{"formula": "ordered TlIn1.5Ga1.5Te7", "sg": "I-4, tetragonal", "case": "temperature: 300", "xc": "Boltzmann equation in PET-MAD, on a structure that the potential relaxed and DFT didn't", "directionally averaged lattice contribution to the thermal conductivity at room temperature (MLFF + BTE) [W/m-K]": 0.33, "lattice thermal conductivity (LTC) along the highest-LTC direction, MLFF-based BTE, 300 K [W/m-K]": 0.40, "lowest directional lattice thermal conductivity at room temperature from the Boltzmann transport equation with a machine-learning interatomic potential [W/m-K]": 0.29, "ratio of κ_L along the most conductive direction to that along the least conductive at room temperature (Boltzmann transport, ML interatomic potential)": 1.37, "directionally averaged lattice thermal conductivity κ_L of the isotopically pure crystal at room temperature from the phonon BTE with an ML potential [W/m-K]": 0.33, "MLIP-BTE average phonon linewidth normalized by frequency at room temperature [%]": 4.24}
{"formula": "MgHgCd2S4", "sg": "I-42m", "case": "(102) surface", "xc": "r2SCAN", "ionization energy [eV]": 6.27}
{"formula": "Zn2ZrMo4N8", "sg": "P2/m, monoclinic", "case": "temperature: 300", "xc": "Boltzmann equation in PET-MAD, on a structure that the potential relaxed and DFT didn't", "remark": "without scattering by electrons; metallic, and in good metals electrons carry most of the heat; the lattice part leaves out scattering by electrons, so may be too high", "MLIP-based phonon thermal conductivity in the b direction at room temperature from Boltzmann transport theory [W/m-K]": 24.99, "MLIP-based BTE lattice thermal conductivity along c at room temperature [W/m-K]": 4.91}
{"formula": "ordered Cd0.5Zn0.5I2", "sg": "I41cd, tetragonal", "xc": "r2SCAN", "net spin moment [μB per atom]": 0.00}
{"formula": "Sc3S4", "sg": "Pm-3m", "xc": "r2SCAN", "net spin moment [μB per atom]": 0.00}
{"formula": "GaSbSe", "sg": "Pnma, orthorhombic", "case": "carriers: holes", "xc": "PBEsol, with the gap widened to HSE06's", "high-frequency dielectric constant with the band gap corrected to the HSE06 value": 11.5, "static permittivity ε_s (HSE06-corrected band gap)": 14.6}
{"formula": "ordered PbZr0.75Ti0.25O3", "sg": "R3m, rhombohedral", "xc": "HSE06", "computed SOC-corrected band gap [eV]": 3.75, "mass density [g cm⁻³]": 7.88}
{"formula": "LiScAu", "sg": "Cmcm, orthorhombic", "xc": "BEEF-vdW", "average volume per atom [A^3/atom]": 18.9}
{"formula": "SrThAs2", "sg": "R-3m", "case": "temperature: 300, grain: 50", "xc": "r2SCAN+rVV10", "r2SCAN-BTE phonon thermal conductivity at room temperature, maximised over all directions [W/m-K]": 9.94, "lattice contribution to the thermal conductivity at room temperature (directional average, single isotope per element, r2SCAN + BTE) [W/m-K]": 8.71, "proportion of heat-carrying phonon scattering due to four-phonon interactions in an r2SCAN BTE calculation at room temperature [%]": 9.2, "Λ_50 at room temperature (phonon BTE, r2SCAN) [nm]": 38.5, "lattice thermal conductivity κ_a at room temperature from r2SCAN BTE calculations [W/m-K]": 9.94, "b-axis lattice thermal conductivity at room temperature from the Boltzmann transport equation with r2SCAN [W/m-K]": 9.94}
{"formula": "BeB2CN4", "sg": "I-42m, tetragonal", "xc": "HSE06", "computed E_gap [eV]": 5.58}
{"formula": "ScTi(BO3)2", "sg": "P21/c, monoclinic", "xc": "HSE06", "remark": "the magnetic order is undecided", "net spin moment [μB per atom]": 0.10}
{"formula": "(01-12)-oriented NbBe2C2 surface", "sg": "P-3m1, trigonal", "xc": "r2SCAN", "surface energy γ [J/m²]": 1.85}
{"formula": "CuCr2Te4", "sg": "Fd-3m, cubic", "xc": "r2SCAN", "net spin moment [μB per atom]": 0.78, "experiment": "net moment 0.714 μB/atom (roughly)"}
{"formula": "Tl5SrTiVS8", "sg": "P21212, orthorhombic", "xc": "r2SCAN+rVV10", "average volume per atom [A^3/atom]": 26.4}
{"formula": "NiCr2O7", "sg": "P21/c, monoclinic", "xc": "r2SCAN+U", "ΔE_f [eV/atom]": -1.55}
{"formula": "CaCu2O3", "sg": "Pmmn", "xc": "r2SCAN+U+rVV10", "remark": "without LO-TO splitting", "top zone-centre optical mode [cm^-1]": 644}